Simulation summary

Sc2MoNi9 [P4/mmm]; r2SCAN meta-GGA; volume: 12.1 Å³ per atom
FeTi2O5 [C2/c]; r²SCAN+U; volume: 10.8 Å³ per atom [experimental value: FeTi2O5 (Cmcm): volume 11.62 Å³/atom (diffraction)]
YbGa4 [I4/mmm]; r2SCAN meta-GGA; volume: 19.4 Å³ per atom [experimental value: volume 20.07 Å³/atom (diffraction)]
KTP-type TlTiO(PO4); r2SCAN meta-GGA; volume: 13.9 Å³ per atom [experimental value: volume 13.72 Å³/atom (293 K, diffraction)]
Li2FeO3 [C2, monoclinic]; r²SCAN+U; volume: 8.5 Å³ per atom
AgGa [R-3m, rhombohedral]; r2SCAN meta-GGA; volume: 17.1 Å³ per atom [experimental value: AgGa (Pm-3m): volume 15.94 Å³/atom (diffraction)]
Y7RuBr12 [R-3, rhombohedral]; r²SCAN+rVV10; volume: 30.4 Å³ per atom
BaErMn2O5 [P4/nmm, tetragonal]; r²SCAN+U; volume: 12.9 Å³ per atom